Q: What does HSE06 hybrid DFT give for CsRbTeI₆ (F-43m) (+1.5% uniaxial strain along [001])?
A: The calculated lowest direct band-gap energy E_dir is 2.187 eV.

Q: What does HSEsol give for Ge₃Si (P6₃mc) (-2.4% biaxial strain in the (0001) plane)?
A: The calculated energy band gap is 0.7 eV.

Task: estimate the DFT (PBE) result for Hf₄Zr₂C₃N₃ (Cm) (-2.4% biaxial strain in the (010) plane).
Answer: a-axis lattice constant 16.57 Å, b lattice parameter 3.315 Å, lattice parameter c 5.528 Å, density ρ 11.31 g/cm^3, ⟨d_NN⟩ 2.237 Å and minimum first-shell coordination distance d_min of Zr 2.247 Å

Task: estimate the PBE+U result for Cr₄B₆O₁₅ (P1).
Answer: net magnetization 0.0 Bohr magnetons per atom

Task: estimate the PBE+U result for Zn₄SSe₃ (R3m).
Answer: mean atomic volume 22 Å3/atom

Task: estimate the r2SCAN meta-GGA result for Rb2MoO4 (Fd-3m).
Answer: calculated lowest direct band-gap energy E_dir 4.946 eV

Task: estimate the DFT-LDA result for Cu₂PbGeSe₄ (I-4) (remark: doubtful: it includes the strain energy of another functional's geometry).
Answer: enthalpy of formation -0.1 eV/atom

Q: What does PET-OMat-S (machine-learned potential) give for the aluminum antimonide AlSb (Cmcm) (-3% uniaxial strain along [010])?
A: The mean atomic volume is 24 Å3/atom.
In the lab, unstrained AlSb (F-43m) shows a volume of 28.86 Å³/atom (diffraction).

Q: What does LAK give for the yttrium scandium gallium nitride YSc₄GaN₆ (P4mm) (at 6 GPa)?
A: The calculated energy band gap is 0.5 eV.

Task: estimate the DFT-LDA result for Cu (Fm-3m).
Answer: transverse elastic wave velocity in the polycrystal 2.549 km/s and elastic Debye temperature θ_D 382.1 K
In the lab, it shows a transverse speed of sound of 2325 m/s (fcc) and a Debye temperature of 310 K (fcc, X-ray diffraction).

Q: What does MACE-MPA-0 (machine-learned potential) give for the zirconium tin carbide ZrSnC₂ (P-4m2)?
A: The enthalpy of formation is 0.4 eV/atom.

Q: What does r2SCAN meta-GGA give for Si₂GeO₆ (C222) (-1% biaxial strain in the (001) plane)?
A: The energy difference ΔE with respect to the unstrained lattice is 1.269 meV per atom and the avg. in-plane stress (+ = tension) is -1.268 GPa.

Q: What does DFT (PBEsol) give for the V-Mn-Pb compound V₃Mn₃Pb₂ (Pm)?
A: The net magnetization is 0.5 Bohr magnetons per atom.

Task: estimate the DFT (PBEsol) result for VOS (Pmn21).
Answer: net magnetization 0.2 Bohr magnetons per atom

Task: estimate the PBE+U result for the strontium calcium manganese oxide Sr₂CaMn₄O₈ (Cmmm).
Answer: mean atomic volume 14 Å3/atom

Task: estimate the r²SCAN+rVV10 result for In₄AlAs₂Sb₃ (Cm).
Answer: calculated lowest direct band-gap energy E_dir 0.273 eV

Q: What does DFT-LDA give for the Ti-Mn-Ga compound TiMnGa₂ (Cmmm) (+2.25% biaxial strain in the (001) plane, other dimensions held)?
A: The net magnetization is 0.6 Bohr magnetons per atom.

Q: What does HSE06@PBE give for the cadmium zinc sulfide CdZnS₂ (P-4m2) (+1.5% biaxial strain in the (001) plane)?
A: The calculated energy band gap is 2.5 eV.

Task: estimate the DFT (PBEsol) result for the iron nickel boride FeNiB₂ (I-4m2) (-1.5% biaxial strain in the (110) plane).
Answer: a-axis lattice constant 2.921 Å, lattice parameter c 14.34 Å, density ρ 7.396 g/cm^3, ⟨d_NN⟩ 1.917 Å, minimum first-shell coordination distance d_min of B 1.789 Å and maximum distance from B to its first-shell neighbors 1.789 Å

Task: estimate the DFT (PBEsol) result for InSbNi₂O₆ (R3).
Answer: largest on-site spin moment 1.379 Bohr magnetons
Experiment gives InSbNi2O6 (R3) an ordered moment of 1.89 μB (trigonal corundum-related Ni3TeO6 type, for Ni, 1.7 K, neutron powder diffraction).

Q: What does PET-OMat-S (machine-learned potential) give for Cs₂AgAsBr₆ (Fm-3m)?
A: The longitudinal wave velocity of the polycrystalline aggregate is 2.784 km/s, the transverse elastic wave velocity in the polycrystal is 1.374 km/s and the elastic Debye temperature θ_D is 141.4 K.

Task: estimate the DFT (PBE) result for the copper zinc tin oxide CuZnSn₂O₆ (R3) (on the lattice of CdZnSn2O6).
Answer: ⟨d_NN⟩ 2.098 Å and average nearest-neighbor distance at the 6-coordinate Cu site 2.238 Å

Q: What does DFT (PBE) give for Si₅GeP₈ (Pm) (+1.5% biaxial strain in the (010) plane)?
A: The N(E) within ~0.4 eV of E_F is 0.153 states/eV per atom, the energy difference ΔE with respect to the unstrained lattice is 3.822 meV per atom and the avg. in-plane stress (+ = tension) is 1.928 GPa.

Task: estimate the DFT (PBEsol) result for Pt4GeSi3 (Pm) (+0.5% biaxial strain in the (010) plane).
Answer: mean atomic volume 15 Å3/atom

Q: What does vdW-DF-cx give for InGaAsSb (Pmm2) (at 2 GPa)?
A: The mean atomic volume is 23 Å3/atom.

Task: estimate the r2SCAN meta-GGA result for Ru₄GeSi₃ (R3).
Answer: a-axis lattice constant 6.685 Å, lattice parameter c 8.293 Å, density ρ 8.710 g/cm^3, ⟨d_NN⟩ 2.397 Å, minimum first-shell coordination distance d_min of Si 2.388 Å and maximum distance from Si to its first-shell neighbors 2.985 Å

Q: What does DFT (PBEsol) give for the scandium titanium aluminum nitride ScTi₄AlN₂ (P-6m2)?
A: The mean atomic volume is 14 Å3/atom.

Q: What does DFT (PBE) give for CrMoN2 (R-3m) (remark: not the ground state)?
A: The N(E) within ~0.2 eV of E_F is 0.521 states/eV per atom, the Fermi-surface average of v_F is 4.129 10⁵ m/s, the degree of spin polarisation around E_F is 36.51 % and the largest on-site spin moment is 2.768 Bohr magnetons.

Task: estimate the RPBE result for Yb₂RbTlS₂Se₂ (R3m) (remark: 4f levels left out).
Answer: calculated energy band gap 0.0 eV

Q: What does DFT (PBEsol) give for the lead zirconium oxide PbZrO₃ (P4mm) (-0.75% biaxial strain in the (001) plane)?
A: The mean atomic volume is 14 Å3/atom.
Measurements on unstrained PbZrO3 (Pbam) find a volume of 14.27 Å³/atom (100 K, diffraction).

Task: estimate the MACE-MPA-0 (machine-learned potential) result for SnSi₄C₅ (I-4m2) (-0.75% biaxial strain in the (001) plane).
Answer: energy difference ΔE with respect to the unstrained lattice 1.203 meV per atom and avg. in-plane stress (+ = tension) -2.252 GPa

Q: What does r2SCAN meta-GGA give for Ga₄TeSeS₂ (Amm2)?
A: The enthalpy of formation is -0.4 eV/atom.